Computed values

Crystal; Space group; Method; Remark; Highest optical phonon frequency at Γ [cm⁻¹]; experiment
F6IrPb; R-3, no. 148; DFT (r2SCAN); without LO-TO splitting; 607; -
HfO5TeTiZr; P1, no. 1; r²SCAN+D3(BJ); without LO-TO splitting; 661; -
Li2O; Fm-3m; DFT (r2SCAN); without LO-TO splitting; 548; highest zone-centre phonon = 520 cm⁻¹ (antifluorite, powder, Raman spectroscopy)
TaNbWMo; F-43m; DFT (r2SCAN); without LO-TO splitting; 241; -